First-principles data

Pb2ZrRuO6 (space group Fm-3m) / MACE-MPA-0 (machine-learned potential) / bulk modulus B: 162 GPa
TiMoN2 (space group P3m1) / PET-MAD-S 1.6 (machine-learned potential) / bulk modulus B: 287 GPa
cubic PTO / DFT-PBEsol / bulk modulus B: 190 GPa [expt.: PbTiO3 (P4mm): bulk modulus = 81.56 GPa]
ordered Cd0.8Mg0.2Se (space group I-4m2) / PBEsol+D3(BJ) / bulk modulus B: 56 GPa
ordered Na0.5Li0.5TaO3 (space group R32) / SevenNet-l3i5 (machine-learned potential) / bulk modulus B: 134 GPa
HfSiN2O (space group Cc) / MACE-MPA-0+D3(BJ) (machine-learned potential) / bulk modulus B: 88 GPa
cubic magnesium stannide / MACE-MPA-0 (machine-learned potential) / bulk modulus B: 44 GPa [expt.: bulk modulus = 41.66 GPa (298 K, adiabatic)]
Sc3TiN4 (space group Pm-3m) / DFT (LDA) / bulk modulus B: 250 GPa
CoPtGeSi (space group P21) / PET-OMat-S (machine-learned potential) / bulk modulus B: 162 GPa
rock-salt TiN (space group Fm-3m) / GFN1-xTB (tight binding) / bulk modulus B: 236 GPa [expt.: bulk modulus = 318 GPa (rock-salt)]
VIr3 (space group Pm-3m), on the lattice of TaIr3 / SevenNet-l3i5 (machine-learned potential) / bulk modulus B: 216 GPa
MgSiAs2 (magnesium silicon arsenide) (space group P3m1) / PET-OMAD-S (machine-learned potential) / bulk modulus B: 51 GPa
BN (boron nitride) (space group Fm-3m) / WC / bulk modulus B: 384 GPa [expt.: BN (zincblende, F-43m): bulk modulus = 381 GPa (single crystal, Brillouin scattering)]
InBNP (space group P3m1) / DFT-PBEsol / bulk modulus B: 136 GPa
YSc2AlN4 (space group P2/m) / PET-OMAD-S (machine-learned potential) / bulk modulus B: 191 GPa
ordered InTe0.5S0.5 (space group R-3m) / PET-OMat-S (machine-learned potential) / bulk modulus B: 47 GPa